Computed values

* Ba4HfZrNb2O12 (P4/mmm): PBE atomic volume 15 Å3/atom
* HgMnTe2 (P-4m2), -1.5% biaxial strain parallel to (001): LDA atomic volume 31 Å3/atom
* Sc4BN5 (C2/m): PET-MAD-S 1.6 (machine-learned potential) (remark: without LO-TO splitting) highest-frequency Γ mode without LO–TO splitting 686 cm-1
* WMoS4 (P-3m1): SevenNet-0+D3(BJ) (machine-learned potential) atomic volume 17 Å3/atom
* lanthanum aluminate (P3m1): GW (G0W0 from PBEsol) calculated bandgap 3.8 eV [lab value: LaAlO3 (R-3c): band gap 5.6 eV (single crystal, optical measurement)]
* ScGaAl2N4 (P3m1), P3m1 order with 30% unlike pairs: PBEsol ΔEf -1.3 eV atom⁻¹
* LaYFe2O6 (P4/mmm): HSE06 largest on-site spin moment 4.262 μ_B
* GaSe, sheet, +2% biaxial strain in its plane: HSE06 calculated min. direct gap 2.667 eV
* InAlAsP (Pmm2): PBEsol ΔEf -0.3 eV atom⁻¹
* La3In4Ge (I4/mcm), +1.5% biaxial strain parallel to (110): CHGNet 0.3.0 (machine-learned potential) atomic volume 29 Å3/atom
* WMo (Cmme), -1% biaxial strain parallel to (010): PBE atomic volume 16 Å3/atom
* SnSiO4 (P2_1): PBEsol length of lattice vector a 5.255 Å, unit-cell edge length b 8.854 Å, lattice constant c 5.291 Å, ρ_calc 3.246 g/cc, avg. NN distance rNN 1.677 Å, lattice angle β of the conventional cell 118.9 degrees